DFT results

Crystal; Space group; Method; Calculated band gap in the presence of spin-orbit coupling [eV]; observed
Ca2Au4ZnSi3; P-4m2; r2SCAN; 0.00; -
tetragonal CaYAuIn; P4mm; r2SCAN; 0.00; -
trigonal La₂Au₁₂Si₇; P3̄; r2SCAN; 0.00; -
orthorhombic indium monoselenide; Pmmn; HSE06; 0.00; InSe (phase not stated): band gap 1.3 eV (300 K)
Cs2TlCu2Br7; I4/mmm; r2SCAN+rVV10; 0.00; -
monoclinic Ti₂Rh₃Ir₃; Pm; r2SCAN; 0.00; -
TaIr2Cu; I4/mmm; r2SCAN; 0.00; -
orthorhombic Pd₃InSn₂; Cmcm; r2SCAN; 0.00; -
NiPdTe6; R-3; HSE06; 0.00; -
monoclinic Ca₂PtGe; P2₁/m; r2SCAN; 0.00; -
trigonal NaTlSbBr₆; P312; r2SCAN+rVV10; 0.00; -
orthorhombic Mg₃InBi; Cmcm; r2SCAN+rVV10; 0.00; -
tetragonal MgZrBi₂; P4/mmm; HSE06; 0.00; -
Ba2SrAl2Sn2; Immm; r2SCAN; 0.00; -
hexagonal LaPdBi; P6₃/mmc; HSE06; 0.00; LaPdBi (F-43m): band gap 0.05 eV (polycrystal, thermal activation of resistivity above room temperature)
tetragonal Mg₂PdSn₂; I4₁/amd; r2SCAN; 0.00; -
monoclinic Y₄Ni₂Ge₄Bi; C2/m; r2SCAN; 0.00; -
orthorhombic PuCu₂; Imma; r2SCAN; 0.00; -
tetragonal Fe₃Ir₄; I4/mmm; r2SCAN; 0.00; -
hexagonal NaHgSb; P6₃mc; HSE06; 0.00; -
trigonal Ag₃In₂SbSe₆; P3̄m1; r2SCAN; 0.00; -
hexagonal Ir₆In₅B₂; P6̄2m; r2SCAN; 0.00; -
Mg3Pd4Pt3P2; Cmmm; HSE06; 0.00; -
SrFe2Sn2; Pmmn; r2SCAN; 0.00; -